First-principles data

HSE06 predicts that CdZn2TeBr4 [I-4m2, no. 119] has a theoretical energy band gap of 2.71 eV. r2SCAN predicts that ScVB4 [P6/mmm, no. 191] has a phonon-limited resistivity at room temperature along the most conductive direction (r2SCAN) of 8.87 micro-ohm cm, a resistivity anisotropy ρ_max/ρ_min (r2SCAN) of 2.15, a phonon contribution to the resistivity at 77 K (Ziman formula, r2SCAN meta-GGA) of 0.35 micro-ohm cm, a phonon-limited (1/ρ)(dρ/dT) at room temperature from r2SCAN of 0.546 % per K, an electron transport lifetime τtr at room temperature (Drude model, r2SCAN) of 29.6 fs and a r2SCAN plasma frequency of 3.91 eV. HSE06, on the structure from HSEsol predicts that YTa2O5N [Pna21] has a high-frequency dielectric constant (HSE06) of 4.99. r2SCAN gives GeMoN2S(10-14) [P3m1, no. 156] (remark: may be polar) a surface energy γ of 1.43 J m-2. r2SCAN gives Pd2TiO6 [P4_2/mnm, no. 136] a calculated density of 6.23 g/cm^3, a formation energy ΔEcp relative to the most competing phases of 26 meV/atom and a cohesive energy per atom of 4.71 eV per atom. HSE06 gives Ge3SiS8 [P-42m, no. 111] a theoretical energy band gap of 2.19 eV. r²SCAN+U predicts that Ba2CuTeO6 [C2/m, no. 12] has a calculated density of 6.56 g/cm^3 and a formation energy ΔEcp relative to the most competing phases of -20 meV/atom. r2SCAN predicts that MgZnO2 [P-4m2, no. 115] has a volume of 11.8 Å³/atom. r2SCAN predicts that Sc2Ni20ZnB6 [Fm-3m, no. 225] has a formation energy from the elements of -0.38 eV per atom. r2SCAN predicts that Cs2LiTaO4 [Cmc2_1, no. 36] has an elastic shear modulus of 9 GPa and a Young's modulus E of 25 GPa. r²SCAN+rVV10 predicts that a (110)-oriented surface of (C2H6)(CH4)(HCl)2(PBrF2) [P1, no. 1] (remark: perhaps lowered by a distortion) has a surface energy γ of 0.07 J m-2. Boltzmann equation in PET-MAD, on a structure that the potential relaxed and DFT didn't predicts that MgRuSe4 [P21/c] (temperature: 300) has a direction-averaged lattice thermal conductivity at room temperature from the phonon BTE with a machine-learning interatomic potential of 7.08 W/(m K), a largest principal value of the lattice thermal conductivity tensor at room temperature (machine learning interatomic potential, phonon BTE) of 7.49 W/(m K), a lowest principal lattice thermal conductivity (LTC) at room temperature from a phonon BTE calculation with a machine learning potential (MLP) of 6.30 W/(m K), an anisotropy factor κ_lat(max)/κ_lat(min) at room temperature from the BTE with MLIP force constants of 1.19, a directionally averaged lattice thermal conductivity κL of the isotopically pure crystal at room temperature from the phonon BTE with an ML potential of 7.43 W/(m K) and a MLIP-predicted mean relative line width of the phonon modes at room temperature from the Peierls-Boltzmann equation of 0.82 %. r2SCAN gives CuBTe2 [I-42d] a theoretical energy band gap of 1.28 eV. r²SCAN+rVV10 gives Si3C2 [R3m, no. 160] a middle principal plasma frequency normalised by the highest of 1, a solar-weighted absorptance of a planar surface of 60 %, a T_vis (daylight, 10 nm thick film) of 66 %, a −ε1/ε2 at 1064 nm of 0.27, a spectral reflectance at 1064 nm of 46 % and a polarization contrast in reflectance at 1064 nm of 2 points. r²SCAN, harmonic gives CaC6 [P6/mmm] a r2SCAN-calculated lowest optical vibrational frequency at Γ (minus sign for imaginary modes) of 139 cm⁻¹, an ω_max(Γ) (r2SCAN, no LO-TO splitting) of 1443 cm⁻¹, a lowest r2SCAN vibrational frequency among modes that double the unit cell (negative for an imaginary mode) of 62 cm⁻¹, a r2SCAN most negative phonon frequency (0 if no imaginary modes) of 0 cm⁻¹, a highest lattice vibrational frequency from the r2SCAN meta-GGA of 1460 cm⁻¹ and an average phonon frequency (r2SCAN) of 743 cm⁻¹. In experiments on CaC6 (R-3m), the highest zone-centre phonon is 1525 cm⁻¹ (5 K, Raman). r2SCAN predicts that MnFeAl2 [I4/mmm, no. 139] has a K0 of 119 GPa. r²SCAN+D4 gives TiSe(21-31) [P-6m2, no. 187] a surface energy γ of 1.25 J m-2. r²SCAN, with independent particles predicts that TiTa2W2N3 [I4/mmm, no. 139] has an imaginary part of the film's refractive index at 193 nm of 2.42, a film RI at 193 nm of 2.32 and a thickness for OD 3 at 193 nm of 43 nm. HSE06 predicts that In2Te4S [P-1, no. 2] has a theoretical energy band gap of 1.24 eV. HSE06 predicts that Ca2In2O5 [Pnma, no. 62] has a theoretical min. direct gap of 2.68 eV. r2SCAN gives Co2NiB(110) [Pnma, no. 62] a work function of 4.92 eV. r²SCAN+rVV10 gives a (140)-oriented surface of (ClF2)(PF6) [P-1, no. 2] a surface energy γ of 0.16 J m-2. HSE06 gives MgGa2SiP4 [I-42m, no. 121] a theoretical min. direct gap of 2.20 eV and a theoretical fundamental gap including spin–orbit effects of 2.19 eV. r²SCAN+rVV10 predicts that BaSr3Ti4O12 [P4/mmm] has a calculated density of 5.41 g/cm^3, a formation energy ΔEcp relative to the most competing phases of 3 meV/atom and a cohesive energy per atom of 6.61 eV per atom. HSE06 gives Mg4HgCd3Zn4As8 [I4_1, no. 80] a theoretical energy band gap of 0.82 eV. PBEsol gives Lu4N3 [I-43m, no. 217] a theoretical energy band gap of 0.00 eV. r²SCAN+rVV10 predicts that perovskite CaHfS3 has a volume of 21.6 Å³/atom. r2SCAN gives Li4Zr5N7 [P-3m1, no. 164] a calculated density of 5.58 g/cm^3, a formation energy ΔEcp relative to the most competing phases of 9 meV/atom, a cohesive energy per atom of 5.81 eV per atom and a density of states at the Fermi energy of 0.17 per eV per atom. r2SCAN predicts that Mg3NbN3F [Pm-3m] has a calculated density of 4.61 g/cm^3, a formation energy ΔEcp relative to the most competing phases of 74 meV/atom, a cohesive energy per atom of 4.95 eV per atom and a density of states at the Fermi energy of 0.15 per eV per atom. r²SCAN with independent particles and HSE06's gap predicts that CuSbTeSe [P2_1/m, no. 11] has a polarization anisotropy of the absorption onset of 0.24 eV, an ion-clamped dielectric constant within the independent-particle approximation (IPA) of 14.81, a photovoltaic efficiency limit for an absorber thickness of 30 nm of 14.2 % and an absorption coefficient at 589 nm of 34.12 per μm. Boltzmann equation in PET-MAD, on a structure that the potential relaxed and DFT didn't predicts that InGaP2 [R3m, no. 160] (temperature: 300) has a direction-averaged lattice thermal conductivity at room temperature from the phonon BTE with a machine-learning interatomic potential of 32.92 W/(m K), a largest principal value of the lattice thermal conductivity tensor at room temperature (machine learning interatomic potential, phonon BTE) of 34.82 W/(m K), a lowest principal lattice thermal conductivity (LTC) at room temperature from a phonon BTE calculation with a machine learning potential (MLP) of 29.14 W/(m K), an anisotropy factor κ_lat(max)/κ_lat(min) at room temperature from the BTE with MLIP force constants of 1.20, a directionally averaged lattice thermal conductivity κL of the isotopically pure crystal at room temperature from the phonon BTE with an ML potential of 33.58 W/(m K) and a MLIP-predicted mean relative line width of the phonon modes at room temperature from the Peierls-Boltzmann equation of 0.60 %. r2SCAN gives Hf2CO2 [P-3m1, no. 164] a net spin moment of 0.00 μ_B/atom.